formula  symmetry  method  remark  polycrystalline longitudinal elastic wave velocity v<sub>l</sub> [km s⁻¹]  polycrystalline transverse sound velocity [km s⁻¹]  elastic Debye temperature θ<sub>D</sub> [K]  experiment
Mg<sub>2</sub>Hf<sub>2</sub>As<sub>3</sub>P  #6  PBEsol  -  4.625  2.586  317.9  -
Pt<sub>2</sub>Si (diplatinum silicide)  #225  PET-OMAD-S (machine-learned potential)  -  4.264  1.640  223.3  -
Cs<sub>2</sub>Y<sub>2</sub>MgZnSe<sub>6</sub>  #38  PBEsol  -  3.125  1.813  193.1  -
Mg<sub>2</sub>GeS<sub>4</sub>  #227  SevenNet-0+D3(BJ) (machine-learned potential)  -  6.209  3.120  388.5  -
K6B2Sb2AsP  P1  PBEsol  -  3.154  1.637  170.8  -
Rb<sub>4</sub>I<sub>3</sub>BrF<sub>4</sub>  #38  HISS  -  2.412  1.123  121.4  -
NbCoPb intermetallic  #216  PET-OMat-S (machine-learned potential)  -  4.360  2.262  284.4  -
CsLiCdTeSe  C2221  SOGGA  -  2.711  1.509  161.3  -
TiV<sub>3</sub>Mo<sub>2</sub>Ru<sub>2</sub>N<sub>4</sub>  #5  PBEsol  doubtful: it relaxed to a cell whose proportions differ from the given one's by over 8%  6.807  3.517  526.6  -
InGa<sub>4</sub>P<sub>4</sub>Sb  #8  PET-OMAD-S (machine-learned potential)  -  4.988  2.784  326.5  -
AgInTe<sub>2</sub> (silver indium telluride)  #160  PBEsol  -  3.080  1.329  139.3  AgInTe2 (I-42d): transverse speed of sound 1.5 km/s (at room temperature, by ultrasonic pulse-echo, on a polycrystal); AgInTe2 (chalcopyrite, I-42d): Debye temperature 156 K (calorimetric, 0 K value, low-temperature specific heat); AgInTe2 (diamond-like, I-42d): longitudinal speed of sound 3.159 km/s (ceramic, ultrasonic resonance interference)
CoTiNi<sub>2</sub>N (cobalt titanium nickel nitride)  #123  PBEsol  doubtful  6.152  2.269  349.5  -
Cs<sub>2</sub>K<sub>2</sub>NaLi<sub>3</sub>Te<sub>4</sub>  #42  PBEsol  -  2.774  1.536  158.4  -
MgHg<sub>3</sub>RhNi intermetallic  #12  r2SCAN  -  3.679  1.940  238.1  -
Ti<sub>2</sub>Cr<sub>2</sub>CN  #74  HSE06  -  9.284  5.473  828.6  -
AlInGaBSb2As2  Pm  PET-MAD-S 1.6 (machine-learned potential)  -  4.591  2.635  300.8  -